{"formula": "CsNa₄CuO₂Se", "sg": "P4/mmm, No. 123", "xc": "DFT-PBEsol", "remark": "doubtful", "mean high-frequency relative permittivity": 3.936, "isotropically averaged refractive index n(λ → ∞)": 1.984}
{"formula": "Li2Ga", "sg": "Cmcm", "case": "-2% uniaxial strain along [010]", "measured": "unstrained Li2Ga (Cmcm): volume = 15.83 Å³/atom (diffraction)", "xc": "hybrid DFT (HSE06)", "volume [A^3/atom]": 15.2}
{"formula": "chalcopyrite cadmium tin arsenide", "case": "-1.5% biaxial strain in the (100) plane", "xc": "DFT (LDA)", "elastic strain energy [meV atom⁻¹]": 2.808, "mean biaxial stress (tension positive) [GPa]": -1.118}
{"formula": "Zn₃SSeTe", "sg": "Imm2, No. 44", "xc": "Stillinger-Weber (force field)", "bulk modulus K [GPa]": 86}
{"formula": "Cu₂Ga₂STe₃", "sg": "C2, No. 5", "case": "+5.4% shear strain between [100] and [010]", "xc": "PET-OMat-S+D3(BJ) (machine-learned potential)", "elastic strain energy [meV atom⁻¹]": 8.226, "σ_shear [GPa]": 2.007}
{"formula": "H", "sg": "P63/mmc", "case": "at 4 GPa", "xc": "PET-MAD-S 1.6+D3(BJ) (machine-learned potential)", "remark": "without LO-TO splitting", "highest-frequency Γ mode without LO–TO splitting [cm^-1]": 4559}
{"formula": "Li₂ZnSnSeTe₃", "sg": "Cm, No. 8", "xc": "vdW-DF2", "remark": "doubtful: the gap is so narrow that the bands may be inverted", "electron effective mass [m_0]": 0.21}
{"formula": "Mg₂BeSTe₂", "sg": "Imm2, No. 44", "xc": "DFT (r2SCAN)", "calculated electronic band gap [eV]": 2.24}
{"formula": "YAlN₂", "sg": "P3m1, No. 156", "case": "-0.5% biaxial strain in the (10-10) plane", "xc": "DFT (r2SCAN)", "lowest q = 0 optical phonon frequency ν_opt (minus sign if imaginary) [cm^-1]": 175.7, "average κ_L at 300 K [W/(m K)]": 20.66, "lattice contribution to the thermal conductivity normal to the c axis at 300 K [W/(m K)]": 22.08, "lattice contribution to the c-axis thermal conductivity at 300 K [W/(m K)]": 17.81, "κ_l,avg (300 K, no isotope scattering) [W/(m K)]": 20.66}
{"formula": "Mg₃RhCu₂", "sg": "P4/mmm, No. 123", "xc": "hybrid DFT (HSE06)", "volume [A^3/atom]": 15.4}
{"formula": "ScLa2Y", "sg": "I-4m2", "xc": "mBEEF", "heat of formation [eV/atom]": 0.07}
{"formula": "K₃Co₂BiO₆", "sg": "C2/m, No. 12", "xc": "TM", "remark": "not the ground state", "near-Fermi-level density of states (DOS, window half-width ≈ 0.4 eV) [states/eV per atom]": 0.443, "spin polarization around the Fermi energy [%]": -97.01, "largest atomic spin magnetic moment [Bohr magnetons]": 2.639}
{"formula": "V₃Ru", "sg": "Immm, No. 71", "xc": "PBEsol+DMFT", "calculated electronic band gap [eV]": 0.00}
{"formula": "Cs₅RbAu₂Br₄", "sg": "C2, No. 5", "xc": "DFT (r2SCAN)", "remark": "doubtful", "electron effective mass [m_0]": 1.13}
{"formula": "ZrHf2TaN4", "sg": "P2/m", "xc": "SevenNet-0 (machine-learned potential)", "lowest q = 0 optical phonon frequency ν_opt (minus sign if imaginary) [cm^-1]": -134.0}
{"formula": "WHf₃S₈", "sg": "P6̄m2, No. 187", "xc": "DFT (r2SCAN)", "remark": "doubtful: it includes the strain energy of another functional's geometry", "heat of formation [eV/atom]": -1.35}
{"formula": "W₄Ru", "sg": "I4/m, No. 87", "xc": "PET-OMAD-S (machine-learned potential)", "lowest q = 0 optical phonon frequency ν_opt (minus sign if imaginary) [cm^-1]": 124.0}
{"formula": "Zr₅In", "sg": "Cmmm, No. 65", "xc": "DFT-PBEsol", "lowest q = 0 optical phonon frequency ν_opt (minus sign if imaginary) [cm^-1]": 97.13}
{"formula": "BaIr₂As₂", "sg": "I4/mmm, No. 139", "xc": "HISS", "calculated electronic band gap [eV]": 0.00}
{"formula": "ZrSi₃CGe₃", "sg": "Amm2, No. 38", "xc": "DFT-PBEsol", "volume [A^3/atom]": 16.2}
{"formula": "ilmenite SnTiO₃", "xc": "DFT (r2SCAN)", "volume [A^3/atom]": 16.1}
{"formula": "YSeCl", "sg": "F4̄3m, No. 216", "xc": "DFT-PBEsol", "remark": "without LO-TO splitting", "highest-frequency Γ mode without LO–TO splitting [cm^-1]": 185}
{"formula": "AgCuCdSiSe4", "sg": "I-4", "case": "+1.2% uniaxial strain along [110]", "xc": "DFT-PBEsol", "calculated lowest direct bandgap [eV]": 0.203}
{"formula": "In₂GaAlP₄", "sg": "I4̄, No. 82", "measured": "Al0.25Ga0.25In0.5P (alloy, F-43m): band gap = 2.25 eV (disordered alloy, at direct-indirect crossover composition)", "xc": "HISS+SOC", "calculated electronic band gap [eV]": 2.57}